DFT results

Calculations on orthorhombic GaBO2S (space group Ima2, no. 46) (sheared by +3.6% between the [010] and [001] axes) with AM05 (remark: doubtful) yield a harmonic mean of the directional hole effective masses of 2.867 m₀.
With rev-vdW-DF2, we obtain for trigonal Ge2Al2O5 (space group P-3m1, no. 164) a ΔE_f of -1.96 eV per atom.
Calculations on Mg4SnSiO8 (space group P3m1) (+1.5% uniaxial strain along [0001], other dimensions held) with PBEsol yield a lowest optical phonon frequency at Γ (imaginary shown as negative) of 93.31 cm^-1, a mean high-frequency relative permittivity of 3.257, an orientationally averaged refractive index in the long-wavelength limit of 1.805 and a Δn (n_e − n_o) of 0.071.
With PBEsol, we obtain for BaPbHf2O6 (space group P4/mmm) a calculated minimum direct energy gap of 3.512 eV.
Calculations on trigonal Al6P3As2Sb (space group P3m1, no. 156) with rSCAN yield a ΔE_f of -0.60 eV per atom.
Calculations on wurtzite boron arsenide (space group P63mc, no. 186) with LAK yield a cell volume per atom of 14.1 Å³/atom. Measurements on BAs (F-43m) find a volume of 13.63 Å³/atom (diffraction).
Calculations on orthorhombic zirconium tantalum silicide (ZrTaSi4) (space group F222, no. 22) with PET-OMat-S (machine-learned potential) yield a G_H of 109.1 GPa and a Hill-averaged Young's modulus of 263.3 GPa.
Calculations on monoclinic ruthenium cobalt nickel silicide (RuCo2NiSi8) (space group Cm, no. 8) with GFN1-xTB (tight binding) yield a cell volume per atom of 14.7 Å³/atom.
With LDA, we obtain for rocksalt cadmium telluride an electronic density of states near the Fermi level (within about 0.2 eV) of 0.445 states/eV per atom, a ⟨v_F⟩ of 6.110 10⁵ m/s, a G_H of 23.90 GPa, a Hill-averaged Young's modulus of 63.60 GPa, an elastic constant C11 of 113.6 GPa and an elastic constant C12 of 36.82 GPa. When CdTe (F-43m) is measured, the shear modulus is 14.2 GPa. When CdTe (phase not stated) is measured, the Young's modulus is 35.9 GPa (polycrystal, 77 K, hot-pressed Irtran).
With LDA, we obtain for hexagonal molybdenum (space group P63/mmc, no. 194) an electronic density of states near the Fermi level (within about 0.2 eV) of 1.327 states/eV per atom and a ⟨v_F⟩ of 5.091 10⁵ m/s.
Calculations on TaWMo (space group Amm2) with PBEsol yield an electronic density of states near the Fermi level (within about 0.2 eV) of 0.461 states/eV per atom.
Calculations on orthorhombic osmium sesquisilicide (space group Pbcn, no. 60) (ε_biax = +3% in the (001) plane, all other strains zero) with PBEsol yield an avg. NN distance r_NN of 2.412 angstrom, a shortest Os–neighbor distance in the first coordination shell of 2.400 angstrom and a d_max from Os to its first coordination shell of 3.143 angstrom.